First-principles data

* C13H14Cl2N2O2RuS [P-1]: r2SCAN+rVV10 average volume per atom 11.1 Å³/atom
* Ag3F8Np [I4/mmm]: r2SCAN+U average volume per atom 14.4 Å³/atom
* Fe2MgO6Pa [R3]: r2SCAN+U average volume per atom 11.7 Å³/atom
* Al2AuPd6 [Fmmm]: r2SCAN average volume per atom 14.9 Å³/atom
* Co2GaMn [P4/mmm]: r2SCAN average volume per atom 11.5 Å³/atom
* Cs2Se5Si2 [C2/c]: r2SCAN+rVV10 average volume per atom 33.7 Å³/atom
* BaK4O12U3 [Im-3m]: r2SCAN average volume per atom 17.2 Å³/atom; vs measured: volume = 16.59 Å³/atom (diffraction)
* MgO4S [Pmn21]: r2SCAN average volume per atom 10.7 Å³/atom; vs measured: MgO4S (Pnma): volume = 11.39 Å³/atom (300 K, diffraction)
* Mo2Ta [Cmcm]: r2SCAN average volume per atom 16.3 Å³/atom
* Bi2CaSrZn [Cmc21]: r2SCAN+rVV10 average volume per atom 30.8 Å³/atom
* Ga3Ge2Mn5 [Cmcm]: r2SCAN average volume per atom 15.3 Å³/atom
* K2Tl3InBr6 [C2/m]: r2SCAN+rVV10 average volume per atom 35.5 Å³/atom